Calculations on SnBiSbTe₄ in C2/m with HSE06@PBE yield a computed band gap of 0.64 eV. With HSE06@PBE, we obtain for MgZn₃O₄ in Amm2 a computed band gap of 2.99 eV. Measurements on Mg0.25Zn0.75O (alloy, wurtzite, P63mc) find a band gap of 3.8 eV (film, 300 K, optical absorption). With HSE06, we obtain for NiCu₂ in Fm-3m a computed band gap of 0.00 eV. With HSE06@PBE, we obtain for wurtzite ZnO(10-10) (5.6 Å thin film) a computed band gap of 3.02 eV. As measured, bulk ZnO (P63mc) has a band gap of 3.37 eV (powder, 10 K, photoluminescence).